Calculated properties

In<sub>3</sub>GaTe<sub>4</sub> in I422; MACE-MPA-0 (machine-learned potential); enthalpy of formation: -0.28 eV/atom
HfZr2V2N5 in R-3m; PET-MAD-S 1.6 (machine-learned potential); C<sub>44</sub>: 178.8 GPa; Poisson's ratio ν<sub>H</sub> in the Hill approximation: 0.266; v<sub>L</sub> (polycrystal): 7.199 km/s; transverse elastic wave velocity in the polycrystal: 4.066 km/s; Debye temperature from elastic constants: 611.8 K
Ba<sub>2</sub>ZnBi<sub>2</sub> in Ibam; PBE+D3; atomic volume: 38.5 Å^3/atom; vs lab value: volume = 36.96 Å³/atom (200 K, diffraction)
h-boron nitride; GFN1-xTB (tight binding); effective mass of electrons: 0.71 m_e
wurtzite InP in P63mc; DFT (PBE); Debye temperature from elastic constants: 288.6 K; vs lab value: InP (zincblende, F-43m): Debye temperature = 420 K (273 K, calorimetric)
In<sub>3</sub>Al<sub>2</sub>P<sub>5</sub> in R3m, biaxially strained by +2.4% in the (0001) plane; MACE-MPA-0 (machine-learned potential); energy relative to the unstrained structure: 13.51 meV/atom; mean biaxial stress (tension positive): 3.608 GPa
BaPd<sub>2</sub>P<sub>2</sub> in P4/mmm; DFT (r2SCAN); cell parameter a: 4.275 angstrom; lattice parameter c: 5.721 angstrom; ρ: 6.547 g/cm3; average nearest-neighbor distance ⟨d<sub>NN</sub>⟩: 2.617 angstrom; vs lab value: a = 4.256, c = 5.647 Å (CeMg2Si2 type, powder)
L12 Cu<sub>3</sub>Au; DFT (PBEsol); atomic volume: 12.8 Å^3/atom; vs lab value: volume = 13.08 Å³/atom (diffraction)